First-principles data

HfSiS(100) surface [P4/nmm], film thickness 5.3 Å / PBEsol / surface formation energy: 1.95 J/m2
Si3CGe2(100) surface [Imm2], film thickness 5.4 Å / PBEsol / E_vac − EF: 4.98 eV
BiIn(110) surface [F-43m], film thickness 19.4 Å / PBE / surface formation energy: 0.26 J/m2
chalcopyrite AgGaSe2 [I-42d], (110) surface, 8.4 Å film / vdW-DF2 (remark: doubtful: it includes the strain energy of another functional's geometry) / surface formation energy: 0.26 J/m2
Al3P2As [P3m1], Ge substituting for Al (next to 4 P), 1 in 12 / PBE (remark: doubtful) / net spin magnetization integrated over the cell: 0.444 μB / maximum site-projected spin moment: 0.051 μB
ordered In1.5Al0.5O3 [R3], neutral point defect V_Al, 40-site supercell, all Δμ = 0 relative to the elemental phases / PET-OMat-S+D3(BJ) (machine-learned potential) / E_form: 12.43 eV
NiIrSi2(100) surface [Pmn2_1], film thickness 7.0 Å / PBE / surface formation energy: 1.98 J/m2
Sc2O3(10-11) surface [R-3c], film thickness 8.9 Å / WC / calculated Eg: 3.49 eV; vs measured: bulk Sc2O3 (Ia-3): band gap 6.3 eV
ordered K0.25Na0.75H [Pm-3m] / MS2 (remark: doubtful: it includes the strain energy of another functional's geometry) / mixing energy relative to NaH and KH in the Fm-3m structure: 54.55 meV/atom
WNbS2Se2 [P3m1], point defect Sb_Se (next to 3 Nb), 1/8 substitution / PET-MAD-S 1.6 (machine-learned potential) (remark: doubtful: it includes the strain energy of another functional's geometry) / substitutional energy: 1.93 eV
AuCuSn2 [P-6m2] / PBEsol (remark: doubtful) / average DOS within approximately ±0.4 eV of the Fermi level: 0.313 states/eV per atom
gaspéite (NiCO3), neutral point defect V_Ni, 30 atoms/cell / r²SCAN / net spin magnetization integrated over the cell: 0.000 μB / maximum site-projected spin moment: 1.762 μB
GaIn2P3 [P3m1], point defect Ge_In (site 2 of 2), 1/8 substitution / PET-OMat-S (machine-learned potential) / substitutional energy: 0.61 eV
LaSi2TaO8 [I-4m2] / PBEsol (remark: doubtful) / directionally averaged hole effective mass (harmonic mean): 1.226 m_e
1T-PtSe2 [P-3m1], sheet, layer count 3 / LDA / calculated lowest direct bandgap: 0.724 eV
half-Heusler ScNiSb [F-43m], neutral Sc interstitial, 24-atom cell, from the pure elements / r2SCAN+rVV10 (remark: doubtful: it includes the strain energy of another functional's geometry) / E_form: 2.63 eV
ordered AlP0.5As0.5(110) surface [Pmn2_1], film thickness 3.4 Å / GLLB-SC / calculated Eg: 4.69 eV
orthorhombic PdSi(001) surface, film thickness 9.3 Å / SevenNet-l3i5 (machine-learned potential) / surface formation energy: 1.21 J/m2
TaSe2 [P6_3/mmc], point defect Bi_Se, 1/16 substitution / PBE+D3(BJ) / average DOS within approximately ±0.4 eV of the Fermi level: 0.626 states/eV per atom
ordered PbS0.5Te0.5 [C2/m] / PBEsol / smallest interatomic separation: 2.893 angstrom
ordered Ta0.5Nb0.5C(010) surface [C2/m], film thickness 4.7 Å / PBEsol / E_vac − EF: 4.17 eV
Al2CuNi(110) surface [P4/mmm], film thickness 8.3 Å / revPBE / average DOS within approximately ±0.2 eV of the Fermi level: 0.378 states/eV per atom
ZrSiC2(11-20) surface [R3m], film thickness 6.6 Å / PBE / surface formation energy: 1.34 J/m2
GaAlP2 [P1], neutral Ga vacancy (site 2 of 2), 32-atom cell / PBEsol (remark: doubtful) / net spin magnetization integrated over the cell: 1.009 μB
ordered Ga0.2Al0.8N [C2/m], neutral point defect N_i, 30-site supercell, all Δμ = 0 relative to the elemental phases / PBE / E_form: 4.84 eV
NbSiC2 [R3m], neutral Si vacancy, 28-atom cell, from the pure elements / SevenNet-l3i5 (machine-learned potential) / E_form: 4.16 eV
ordered AgIn0.5Ga0.5Te2 [I-4] / LDA / K0: 52 GPa
ordered InAs0.5P0.25Sb0.25 [I-4] / PBEsol / maximum zone-centre vibrational frequency of the computational cell: 290.9 cm^-1 / mixing energy relative to In4P3Sb and In4As3Sb in the I-42m structure: 3.188 meV/atom
ScNbSi4 [F222] / PET-OMat-S (machine-learned potential) / volume per atom: 15.5 A^3/atom
pyrite-type PdSe2, point defect S_Se, 1/16 substitution / r²SCAN / substitutional energy: 0.11 eV
Sn8AuPt(010) surface [C222], film thickness 5.9 Å / PBE / surface formation energy: 0.25 J/m2
Mo2WNb(010) surface [Cmm2], film thickness 9.1 Å / PBE / surface formation energy: 2.78 J/m2